Simulation summary

[r²SCAN] GaLiPt₂ in I4/mmm: magnetization M = 0.00 Bohr magnetons per atom
[PBE] beta-BLuO₃: magnetization M = 0.00 Bohr magnetons per atom
[r²SCAN] CaLaAlO4 in I4mm: magnetization M = 0.00 Bohr magnetons per atom
[HSE06] Ca2BeP2 in I-42d: magnetization M = 0.00 Bohr magnetons per atom
[r2SCAN+rVV10] Br₆Cs₂LaLi in P-3m1: magnetization M = 0.00 Bohr magnetons per atom
[r2SCAN+rVV10] Ac₂I₂O₄Th in I4/mmm: magnetization M = 0.00 Bohr magnetons per atom
[PBE] O₃PrTi in Pnma (remark: 4f moments left out): magnetization M = 0.00 Bohr magnetons per atom [expt.: O3PrTi (phase not stated): saturation moment per atom 0.1 μB (4.2 K, net moment of non-collinear magnetic structure, magnetization)]
[r2SCAN+U] NiHfO2F2 in I41md: magnetization M = 0.00 Bohr magnetons per atom
[r2SCAN+rVV10] Be₄ILa₂Os₄ in I4/mmm: magnetization M = 0.00 Bohr magnetons per atom
[r²SCAN] MnCo2 in P-3m1: magnetization M = 2.32 Bohr magnetons per atom
[r²SCAN] C15 GdIr₂: magnetization M = 2.35 Bohr magnetons per atom [expt.: net moment 2.33 μB/atom (roughly, by magnetic measurements)]
[r²SCAN] HNiO₅PRb₂ in Cc (remark: the magnetic order is undecided): magnetization M = 0.20 Bohr magnetons per atom
[r2SCAN+rVV10] MnRb₂S₄Ta in P4₂22 (remark: the magnetic order is undecided): magnetization M = 0.50 Bohr magnetons per atom
[r²SCAN] Al₂Pt₂U in Cmme: magnetization M = 0.00 Bohr magnetons per atom
[r²SCAN] TiNb2Sn in P42/mmc: magnetization M = 0.32 Bohr magnetons per atom
[r2SCAN+rVV10] InPdSr in Pnma: magnetization M = 0.00 Bohr magnetons per atom